First-principles data

[MACE-MPA-0+D3(BJ) (machine-learned potential)] tetragonal LuSi2NbO8 (space group I-4m2, tetragonal): Hill-averaged shear modulus GH = 93.99 GPa, Young's modulus E in the Hill approximation = 245.5 GPa, elastic tensor component C11 = 388.6 GPa, elastic tensor component C12 = 69.95 GPa, elastic tensor component C13 = 135.9 GPa, elastic tensor component C33 = 459.4 GPa
[SevenNet-0 (machine-learned potential)] InGaAlN3 (space group Cm): mean atomic volume = 12.6 Å³ per atom
[HSE06@PBE] cubic ordered AlP0.25As0.75 (space group P-43m, cubic), ε_[001] = -2%, uniaxial: theoretical minimum direct band gap = 1.848 eV
[DFT (r2SCAN)] ZrNCl, atomically thin sheet, biaxial in-plane strain ε = -1.2%: theoretical minimum direct band gap = 2.376 eV
[DFT (PBEsol)] monoclinic scandium indium aluminum nitride Sc2In3AlN6 (space group Pm, monoclinic), ε_[100] = -1%, uniaxial: average electron effective mass = 0.46 mₑ
[PET-OMAD-S (machine-learned potential)] orthorhombic ordered In0.8Al0.2Sb (space group Imm2, orthorhombic): mean atomic volume = 33.4 Å³ per atom
[SevenNet-l3i5 (machine-learned potential)] SrSnHf2O6 (space group P4/mmm): mean atomic volume = 14.2 Å³ per atom
[hybrid DFT (HSE06)] monoclinic HfZrS2TeSe (space group Pm, monoclinic), -3.6% (001) biaxial strain, out-of-plane dimension fixed: theoretical energy gap = 0.00 eV
[DFT (PBE)] tetragonal ordered W0.75Mo0.25O3 (space group P4/mmm, tetragonal) (remark: doubtful: the gap is so narrow that the bands may be crossed or inverted): theoretical minimum direct band gap = 0.175 eV
[DFT (PBEsol)] trigonal cobalt nickel silicide CoNi2Si6 (space group P-3m1, trigonal): lattice parameter a = 3.765 angstrom, lattice parameter c = 9.328 angstrom, D_calc = 5.000 g cm⁻³, average nearest-neighbour interatomic distance = 2.292 angstrom
[WC] tetragonal indium gallium aluminum nitride InGaAl2N4 (space group P-42m, tetragonal): mean atomic volume = 12.0 Å³ per atom
[hybrid DFT (HSE06)] Zr4S4Te3Se, atomically thin sheet, lattice fixed to that of Sn4S4Te3Se: theoretical minimum direct band gap = 0.461 eV
[DFT (PBE)] cubic NbN: mean atomic volume = 10.9 Å³ per atom; vs experiment: volume 10.50 Å³/atom (diffraction)
[DFT (PBEsol)] orthorhombic In3AlAs3Sb (space group Pmm2, orthorhombic): lattice parameter a = 4.326 angstrom, lattice parameter b = 8.608 angstrom, lattice parameter c = 6.098 angstrom, D_calc = 5.250 g cm⁻³, average nearest-neighbour interatomic distance = 2.574 angstrom
[GFN1-xTB (tight binding)] orthorhombic Pb4SnSeTe4 (space group Imm2, orthorhombic): lowest zone-center optical phonon frequency (negative if imaginary) = -66.09 cm⁻¹
[SevenNet-0 (machine-learned potential)] orthorhombic CaTiO2Se (space group Pmm2, orthorhombic) (remark: doubtful: it relaxed to a cell whose proportions differ from the given one's by over 8%; without LO-TO splitting): ω_max(Γ) = 798 cm⁻¹
[DFT (PBE)] rhombohedral Sn3Si4Ge7 (space group R3m, rhombohedral), biaxial ε∥ = +0.5%, (0001) plane: strain perpendicular to the (0001) plane = -0.190 %
[LDA+SOC] GeSc2SeTe3, atomically thin sheet (remark: doubtful): E_vac − EF = 4.93 eV
[LAK] NaLaTi2O6 (space group I-42m): theoretical energy gap = 2.73 eV
[HSE06@PBE] tetragonal strontium barium hafnium oxide SrBaHf2O6 (space group P4/mmm, tetragonal), ε_[110] = -1.5%, uniaxial: theoretical minimum direct band gap = 5.581 eV
[DFT (r2SCAN)] tetragonal intermetallic TaIrCoAl (space group P4mm, tetragonal): theoretical energy gap = 0.00 eV
[rigid-ion Morse (force field)] NiO (space group Fm-3m), +1.2% biaxial strain in the (001) plane (remark: not the ground state): mean atomic volume = 9.3 Å³ per atom; vs experiment: unstrained NiO (Fm-3m): volume 9.12 Å³/atom (diffraction)
[DFT (r2SCAN)] brannerite-type ZnV2O6 (space group C2/m, monoclinic): minimum distance from O to its nearest neighbors = 1.671 angstrom, largest O–ligand distance in the first coordination shell = 1.844 angstrom
[PBE0] tetragonal strontium barium zirconium oxide SrBaZr2O6 (space group P4/mmm, tetragonal) (remark: doubtful: it includes the strain energy of another functional's geometry): E − E(Amm2 ordering) = 1.907 meV atom⁻¹
[DFT (PBEsol)] monoclinic Li8SrCdB4O12 (space group P2/m, monoclinic) (remark: doubtful): directional harmonic mean hole mass ⟨1/mh*⟩⁻¹ = 5.742 mₑ
[DFT (PBE)] LaGaO3 (space group Pm-3m): D_calc = 7.125 g cm⁻³, average nearest-neighbour interatomic distance = 2.117 angstrom, lattice parameter a = 3.911 angstrom, minimum Ga–neighbor distance d_min = 1.955 angstrom; vs experiment: LaGaO3 (perovskite, Pnma): density 7.208 g/cm³ (from unit-cell volume)
[GFN1-xTB (tight binding)] bct Sn (space group I4/mmm, tetragonal): mean atomic volume = 19.8 Å³ per atom; vs experiment: volume 29.51 Å³/atom (diffraction)
[rev-vdW-DF2] B2 HfCo: density of states within about 0.2 eV of the Fermi energy = 1.097 states/eV per atom, mean Fermi speed = 3.827 10⁵ m/s, spin polarisation near the Fermi level = -13.67 %, largest on-site spin moment = 0.437 μB
[DFT-LDA] GeTiO4 (space group Pmn21): average electron effective mass = 0.63 mₑ
[DFT (PBE)] monoclinic ordered Cd0.25Zn0.75O (space group Pm, monoclinic): ΔHf = -1.29 eV/atom
[DFT (PBE)] SnSiO4 (space group Pmn21), -1.2% biaxial strain in the (001) plane: mean atomic volume = 10.1 Å³ per atom
[DFT-LDA] Sr2BiTaO6 (space group Pmm2): theoretical minimum direct band gap = 2.189 eV